First-principles data

GGA-PBEsol run on Ag1 Ir1 Sc2 [P4/mmm] finished: elastic constant C13 = 105.0 GPa, elastic constant C33 = 130.4 GPa, elastic constant C44 = 61.38 GPa, direction-averaged Drude plasma frequency = 4.601 eV, basal-plane Drude plasma energy ħω_p = 4.246 eV, intraband plasma frequency ω_p (E ∥ c) = 5.238 eV
GGA-PBEsol run on Ca3 F3 N1 [Pm3̄m] finished: formation energy from the elements = -2.9 eV/atom
HSE run on Sc2ZrAgCu2Al3 [Amm2] finished: calculated E_gap = 0.0 eV
HSE run on VWGe4 [C2/m] finished: formation energy from the elements = -0.1 eV/atom
r²SCAN run on α-NaCoO₂, under biaxial strain of +2% in the (0001) plane finished: volume = 10 A^3/atom
GGA-PBEsol run on Cu2 Hf1 La1 [P4/mmm], lattice fixed to that of LaHfRh₂ finished: DOS within ~0.2 eV of E_F = 1.061 states/eV per atom, average v_F = 3.605 10⁵ m/s, direction-averaged Drude plasma frequency = 5.334 eV, basal-plane Drude plasma energy ħω_p = 5.486 eV, intraband plasma frequency ω_p (E ∥ c) = 5.016 eV, ρ_0λ averaged over transport directions = 8.653 10⁻¹⁶ Ω m²
r²SCAN run on Ge1 O8 Zr3 [I4̄2m] finished: lowest zone-center optical phonon frequency (negative if imaginary) = 133.5 cm⁻¹, isotropic average of the lattice thermal conductivity tensor at 300 K = 4.778 W m⁻¹ K⁻¹, lattice thermal conductivity perpendicular to the c axis at 300 K = 4.993 W m⁻¹ K⁻¹, mean κ_lat of the monoisotopic crystal at T = 300 K = 4.808 W m⁻¹ K⁻¹
vdW-DF2 run on Au1 Ga1 Te2 [I4̄2d] (remark: without LO-TO splitting) finished: highest-frequency Γ mode without LO–TO splitting = 166 cm⁻¹
HSE run on As1 Ca2 Ir3 [R3̄m] finished: formation energy from the elements = -0.6 eV/atom
HSE run on Li3 O4 Sb1 [P4̄3n] finished: volume = 11 A^3/atom [expt.: Li3 O4 Sb1 (P2/c): volume 9.49 Å³/atom (293 K, diffraction)]
GGA-PBEsol run on La2NiZn [Amm2], at 6 GPa (remark: without LO-TO splitting) finished: highest-frequency Γ mode without LO–TO splitting = 217 cm⁻¹
SCAN run on ScTiW4 [F-43m] finished: volume = 17 A^3/atom
PET-OMat-S (machine-learned potential) run on Ga3 In1 N3 Sb1 [Pm] finished: G_H = 20.16 GPa, Young's modulus (Voigt–Reuss–Hill average) = 53.32 GPa, ν_H = 0.323, polycrystalline P-wave velocity = 3.756 km/s, transverse elastic wave velocity in the polycrystal = 1.922 km/s, Debye temperature Θ_D from the average sound velocity = 242.2 K
TASK run on C1 S1 Sc2 [R3m] (remark: doubtful) finished: orientationally averaged effective hole mass (harmonic average) = 0.529 mₑ
GGA-PBEsol run on B1 Nb1 O4 [I4₁/amd] finished: formation energy from the elements = -2.7 eV/atom
PET-MAD-S 1.6 (machine-learned potential) run on Ba1 Pd1 Te1 [P6̄m2] (remark: without LO-TO splitting) finished: highest-frequency Γ mode without LO–TO splitting = 159 cm⁻¹
Stillinger-Weber (force field) run on Cd3 Hg2 S4 Te1 [Imm2], +3% (100) biaxial strain, out-of-plane dimension fixed (remark: without LO-TO splitting) finished: highest-frequency Γ mode without LO–TO splitting = 353 cm⁻¹
MACE-MPA-0 (machine-learned potential) run on Si2 Sn1 [P4/nmm] finished: formation energy from the elements = 0.3 eV/atom
LDA run on ordered ZrS₁.₅Te₀.₅ [P3m1] (remark: without LO-TO splitting) finished: highest-frequency Γ mode without LO–TO splitting = 337 cm⁻¹
SevenNet-0 (machine-learned potential) run on Ni1 Rh2 Zn4 [I4/mmm] (remark: without LO-TO splitting) finished: highest-frequency Γ mode without LO–TO splitting = 260 cm⁻¹
HSE run on Co3 Hf2 In3 Zn3 Zr1 [Imm2] finished: calculated E_gap = 0.2 eV
TASK run on gamma-Ni₂SiO₄, under biaxial strain of +3% in the (111) plane finished: net magnetization = 0.6 Bohr magnetons per atom
optB88-vdW run on Ag1 In3 Sb2 Te2 [P4̄m2], under biaxial strain of +3% in the (001) plane finished: volume = 37 A^3/atom
HSE06+D3(BJ) run on Al3 Ga1 S1 Se2 Te1 [Pm] finished: calculated E_gap = 1.6 eV